AgCuI<sub>2</sub> (P2<sub>1</sub>/m), 2D form, 2 layers by PBE+D3 → theoretical minimum direct band gap 1.452 eV
wurtzite indium phosphide(11-20) surface (P6<sub>3</sub>mc), 6.3 Å film by HSE06@PBE → theoretical minimum direct band gap 2.115 eV [measured: InP (P63mc): band gap = 1.42 eV (nanostructure, 300 K, photoluminescence)]
Al2GaP2As (Imm2), (010) surface, 5.9 Å film by RPBE+D3 → theoretical minimum direct band gap 0.647 eV
HfWO<sub>4</sub>(100) surface (Pmn2<sub>1</sub>), 9.1 Å film by r²SCAN (remark: doubtful: the gap is so narrow that the bands may be crossed or inverted) → theoretical minimum direct band gap 0.182 eV
orthorhombic tin selenide (Pnma), 2D form, 1 layer by r2SCAN+rVV10 → theoretical minimum direct band gap 1.493 eV [measured: bulk SnSe (Pnma): smallest direct gap = 1.3 eV]
boron nitride (P-6m2) by HSE06@PBE → theoretical minimum direct band gap 5.806 eV [measured: BN (hexagonal (h-BN), P63/mmc): smallest direct gap = 6.45 eV (film, doped, 300 K, photocurrent excitation spectroscopy)]
ordered Mg<sub>0.5</sub>Zn<sub>0.5</sub>O(10-10) surface (R-3m), 4.3 Å film by HSE06@PBE → theoretical minimum direct band gap 2.519 eV [measured: Mg0.5Zn0.5O (alloy, P63mc): band gap = 4.5 eV (film)]
ferroelectric LiNbO3 (R3c) by GGA-PBE → theoretical minimum direct band gap 3.587 eV [measured: smallest direct gap = 4.12 eV (optical absorption)]
TiSnSe<sub>4</sub> (P2<sub>1</sub>/m), 2D form, 2 layers by DFT-LDA (remark: doubtful: the gap is so narrow that the bands may be crossed or inverted) → theoretical minimum direct band gap 0.203 eV
H2ZnO2 (P-3m1) by HSE06@PBE → theoretical minimum direct band gap 4.906 eV
silicon phosphide (C2/m) by HSE06@PBE → theoretical minimum direct band gap 1.608 eV [measured: SiP (Cmc21): band gap = 1.71 eV]
AlBN2 (R3m), (11-20) surface, 8.5 Å film by HSE06@PBE → theoretical minimum direct band gap 3.838 eV